Simulation summary

Compound & Space group & Case & Theory & Remark & Result & experiment \\
\hline
Sr2Rh4AgSn3 & No. 115 & neutral Ag_Rh (site 2 of 3), 30-site supercell, all Δμ = 0 relative to the elemental phases & PET-OMat-S (machine-learned potential) & - & formation energy E_f 1.06 eV & - \\
In3GaAl2P6 & No. 8 & - & HSE06 & - & average distance between P and its 4 nearest neighbours 2.461 angstrom & - \\
Ca2PbI6 & No. 162 & - & HSE03 & - & calculated largest spacing between adjacent energy levels near the Fermi level 3.986 eV; calculated HOMO-LUMO gap 3.986 eV & - \\
monoclinic VTe2 & C2/m & - & LDA & doubtful: it includes the strain energy of another functional's geometry & formation energy from the elements -0.27 eV/atom & - \\
NpGe3 & No. 123 & neutral V_Np, Ge-rich limit, 32-atom supercell & SevenNet-0 (machine-learned potential) & - & formation energy E_f 0.97 eV & - \\
FeCo5Ni12 & Cmmm & - & PBEsol & without LO-TO splitting & ω_max(Γ) 292 cm-1 & - \\
Y2IrNi & No. 11 & (100) surface, 5.2 Å thin film & optPBE-vdW & - & vacuum work function 2.96 eV & - \\
ordered Mg0.125Cd0.125Hg0.75S & No. 111 & - & PBEsol & - & calculated HOMO-LUMO gap 0.088 eV & - \\
Ni4Co3In3 & No. 10 & - & r2SCAN & - & cell volume per atom 15.0 Å³/atom & - \\
Ca3Ag3As2Sb & No. 157 & Zn_Ag, on 1 of 18 sublattice sites & MACE-MPA-0 (machine-learned potential) & - & energy of substitution 0.15 eV & - \\
TiSi3O8 & No. 156 & - & SevenNet-l3i5+D3(BJ) (machine-learned potential) & - & formation energy from the elements -2.79 eV/atom & - \\
ZrNbSb & No. 139 & (001) surface, 7.4 Å thin film & PBEsol & - & surface energy σ 1.09 J m⁻² & - \\
Zr3GaN & Cmcm & - & HSE06 & - & density of states within about 0.2 eV of the Fermi energy 0.415 states/eV per atom & - \\
CsPo & No. 194 & (11-20) surface, 6.2 Å thin film & PBEsol+D3 & - & calculated bandgap 0.00 eV & - \\
UO2F2 & R-3m & sheet, 4 layers & rVV10+SOC & - & valence band maximum below the vacuum level 8.88 eV & - \\
Mn3N & No. 187 & (11-20) surface, 5.1 Å thin film & r2SCAN & doubtful & density of states within about 0.2 eV of the Fermi energy 0.391 states/eV per atom; spin polarization ratio near the Fermi energy 41.75 %; largest local magnetic moment (spin contribution) 4.034 Bohr magnetons & - \\
Rb5Hg19 & No. 87 & Cd_Hg (4-fold site), on 1 of 19 sublattice sites & v2-sregTM & - & density of states within about 0.4 eV of the Fermi energy 0.380 states/eV per atom & - \\
KCuTe & - & (11-20) thin film, around 11 Å in thickness, indices relative to the ordered structure's axes, outermost K exchanged for Cs & r2SCAN & - & valence band maximum below the vacuum level 3.40 eV & - \\
CaZnSbH & No. 160 & (11-20) surface, 4.3 Å thin film & PBEsol & - & valence band maximum below the vacuum level 4.45 eV & - \\
HfTiAg2 & P4mm & (110) surface, 7.1 Å film & PBEsol & - & density of states within about 0.2 eV of the Fermi energy 1.056 states/eV per atom & - \\
In3Ga4Sb7 & P1 & - & r2SCAN & - & calculated HOMO-LUMO gap 0.174 eV & - \\
InAl2C & P63/mmc & (10-10) surface, 8.1 Å film & r2SCAN & - & surface energy σ 1.00 J m⁻² & - \\
LiBaBi & No. 129 & (100) surface, 14.9 Å thin film & r2SCAN & - & calculated bandgap 1.02 eV & - \\
LaCu2SnSb & - & (110) thin film, film thickness ca. 9 Å, Miller indices {100} in the underlying tetragonal lattice, Ag substitution at the outermost Cu positions & HSE06 & doubtful & density of states within about 0.2 eV of the Fermi energy 0.312 states/eV per atom & - \\
Pd6CuZn2 & No. 69 & (100) surface, 6.0 Å thin film & HSEsol & - & vacuum work function 5.00 eV & - \\
ordered PbS0.5Se0.5 & No. 129 & - & HSE06 & - & calculated bandgap 0.78 eV & PbS0.5Se0.5 (alloy, Fm-3m): band gap 0.33 eV (300 K) \\
Sb2S2Se & No. 12 & Cl_S (3-fold site), on 1 of 12 sublattice sites & r2SCAN+D3(BJ) & doubtful & energy of substitution 0.16 eV & - \\
CoNiB2 & No. 12 & - & HSE06 & - & density of states within about 0.4 eV of the Fermi energy 0.256 states/eV per atom & - \\
LiBa2AgP2 & No. 187 & (11-20) surface, 11.1 Å thin film & SevenNet-0+D3(BJ) (machine-learned potential) & - & surface energy σ 0.86 J m⁻² & - \\
Sr2AuGe3 & Fmmm & neutral Ge vacancy (site 2 of 2), 24-atom cell & PBEsol & - & density of states within about 0.4 eV of the Fermi energy 0.361 states/eV per atom & - \\
Ga2Al2NP3 & No. 1 & - & PBEsol & - & calculated largest spacing between adjacent energy levels near the Fermi level 0.287 eV; calculated HOMO-LUMO gap 0.287 eV & - \\
Be2CuGaS4 & No. 121 & - & PET-MAD-S 1.6+D3(BJ) (machine-learned potential) & - & cell volume per atom 16.2 Å³/atom & - \\